Simulation summary

[M05-2X] SnPbS2 (space group #38): calculated band gap Eg = 3.04 eV; vs experimental value: SnPbS2 (Pnma): optical gap = 1.05 eV
[r2SCAN+SOC] CsAuF6 (cesium hexafluoroaurate(V)) (space group #166), -0.5% biaxial strain in the (0001) plane: calculated band gap Eg = 2.78 eV
[TASK] BiPbCsCl6 (space group #149): calculated band gap Eg = 5.10 eV
[DFT-LDA] MgCdZnTe3 (space group R3m): calculated band gap Eg = 1.09 eV
[HSE06 hybrid DFT] alpha-Si3N4 (space group P31c), +4.5% biaxial strain in the (11-20) plane: calculated band gap Eg = 5.84 eV; vs experimental value: unstrained Si3N4 (P31c): optical gap = 5.6 eV (powder, diffuse reflectance edge)
[mBEEF] In2Al3As3Bi2 (space group Imm2): calculated band gap Eg = 0.00 eV
[DD-r2SCANH] B4SbAs3 (space group #215): calculated band gap Eg = 1.61 eV
[HSE06 hybrid DFT] Ni2HfSi3 (space group #115): calculated band gap Eg = 0.00 eV